| crystal | space group | system | experiment | theory | result |
|---|---|---|---|---|---|
| Y3Ga5SiO14 | P3 | - | - | r²SCAN | mean Bader charge (Y) 2.30 e; mean Bader charge (Ga) 1.96 e; mean Bader charge (Si) 3.30 e; mean Bader charge (O) -1.43 e |
| KBBF | R32 | - | bulk modulus 32 GPa (synchrotron powder XRD to 9.7 GPa) | r²SCAN | gap slope with pressure 221 meV/GPa; theoretical gap slope with log volume -6.14 eV; theoretical least direct gap slope with log volume -6.20 eV; hydrostatic bulk modulus 27.7 GPa |
| LaCu11Al | C2/m | - | - | r²SCAN | nearest neighbours (Cu–Al) 2.41 Å; nearest neighbours (Cu–Cu) 2.41 Å; nearest neighbours (La–Cu) 3.06 Å |
| YNb2Si2 | I4/mmm | - | - | r²SCAN | theoretical band gap 0.00 eV |
| VMo2CoP4 | P-3m1 | - | - | r²SCAN | states at the Fermi level per eV per atom of its element (V 3d) 1.05; states at the Fermi level per eV per atom of its element (Mo 4d) 0.54; states at the Fermi level per eV per atom of its element (Co 3d) 0.67; states at the Fermi level per eV per atom of its element (P 3p) 0.13 |
| Tl2HgZnCl6 | C2/m | - | - | r2SCAN+rVV10 | field gradient Vzz (Tl) -2.58 ×10²¹ V/m²; field gradient's asymmetry (Tl) 0.07; field gradient Vzz (Zn) 7.28 ×10²¹ V/m²; field gradient's asymmetry (Zn) 0.05; quadrupole coupling size (Zn) 21.5 MHz; highest NQR line (Zn) 6.44 MHz |
| FeGa5 | I4/mcm | - | - | r²SCAN | formation energy -0.01 eV/atom |
| Y2ScSe4 | Imma | - | - | r2SCAN+rVV10 | width of hyperbolic range 0.06 eV; mean interband ε2 from 800 to 2500 nm 0.53 |
| CsAuCl3 | Pm-3m | - | - | r2SCAN+rVV10 | colour CIELAB (L*) 36; colour CIELAB (a*) 51; colour CIELAB (b*) 16; colour CIELAB (C*) 53 |
| Gd2Co2I | P-6m2 | 155Gd Mössbauer parameters | - | r²SCAN | isomer shift against a source in SmPd3 (Gd) 0.22 mm/s; quadrupole coupling (Gd) 0.53 mm/s; field gradient Vzz (Gd) 1.21 ×10²¹ V/m²; field gradient's asymmetry (Gd) 0.00 |
| LuB2C2 | P4/mbm | - | - | r²SCAN | elastic constant (C11) 547 GPa; elastic constant (C12) 253 GPa; elastic constant (C13) 30.2 GPa; elastic constant (C33) 250 GPa; elastic constant (C44) 86.6 GPa; elastic constant (C66) 177 GPa |
| AgTaWO6 | R3 | - | - | r²SCAN | bulk modulus 140 GPa |
| Y2Pt4Ga5 | Fmmm | - | - | r²SCAN | bulk modulus 138 GPa |
| Sr2Ag7Al12 | P-6 | - | - | r²SCAN | width of hyperbolic range 0.00 eV; mean interband ε2 from 800 to 2500 nm 56 |
| YMg2Au4Ga | R-3m | - | - | r²SCAN | colour CIELAB (L*) 85; colour CIELAB (a*) 0.00; colour CIELAB (b*) -2; colour CIELAB (C*) 2 |
| K2CuHgF6 | I4/m | - | - | r2SCAN shifted to the HSE06 gap | refractive index at 589 nm (across c) 1.58; refractive index at 589 nm (along c) 1.67 |